Simulation summary

According to DFT-PBE, Mg3ZnO4 (Imm2) has a hole mass (harmonic mean over directions) of 1.975 m_e.
According to HSE06@PBE, rhombohedral strontium cadmium fluoride (SrCdF4) (R-3m, No. 166) has a computed smallest direct gap of 6.682 eV.
According to DFT-HSE06, cubic BaBiNaO6Ti (F-43m, No. 216) (+2% axial strain in the [001] direction) has a computed smallest direct gap of 1.881 eV.
At the DFT-HSE06 level, cubic barium sulphide (F-43m, No. 216) shows a computed band gap of 3.6 eV. Measurements on BaS (Fm-3m) find a band gap of 3.81 eV (an indirect gap, at an unstated temperature).
According to WC, trigonal hafnium titanium aluminum nitride (Hf2Ti2AlN3) (P-3m1, No. 164) (+1.5% (0001) biaxial strain) has a computed band gap of 0.0 eV.
According to DFT-PBE, orthorhombic Cd4S2SeTe (Pmmm, No. 47) has a formation energy of -0.4 eV per atom.
According to PET-MAD-S 1.6 (machine-learned potential), Li6MgF8 (Fm-3m) (+1% biaxial strain in the (110) plane) has a volume of 9 Å³ per atom.
At the DFT-PBE level, tetragonal Mn4ZnAl11 intermetallic (P4mm, No. 99) shows a formation energy of -0.2 eV per atom.
According to HSE06+D3(BJ)-ATM, orthorhombic magnesium zinc telluride (MgZn2Te3) (Imm2, No. 44) (+1% (001) biaxial strain) has a computed smallest direct gap of 2.418 eV.
According to DFT-PBEsol, cubic Ba2BiO6Ta (Fm-3m, No. 225) (+1% equibiaxial strain in (110), other strain components zero) has an energy relative to the unstrained cell of 2.689 meV/atom and a mean in-plane stress, positive in tension of 2.958 GPa.
According to PBE+U, monoclinic magnesium yttrium chromium oxide (MgYCr3O8) (Cm, No. 8) has a magnetic moment of 0.5 μB per atom.
At the HSE06@PBE level, c-zirconium dioxide (pressurized to 1.5 GPa) shows a computed band gap of 5.3 eV. In experiments on ZrO2 (cubic fluorite, Fm-3m) at ambient pressure, the band gap is 5.8 eV (indirect).
At the MACE-MPA-0 (machine-learned potential) level, NiAs-type scandium monotelluride (remark: without LO-TO splitting) shows a highest zone-center phonon of 181 cm⁻¹.
According to PET-OMAD-S (machine-learned potential), δ-vanadium mononitride has a formation energy of -1.2 eV per atom. In the lab, it shows a formation enthalpy of -217.2 kJ/mol (298 K).
At the DFT-PBEsol level, monoclinic indium aluminum phosphide (InAl2P3) (Cm, No. 8) shows a volume of 22 Å³ per atom.
According to rVV10, rhombohedral GeS4Sb2 (R3m, No. 160) (lattice fixed to that of GeSb2Se4) has a computed band gap of 0.0 eV.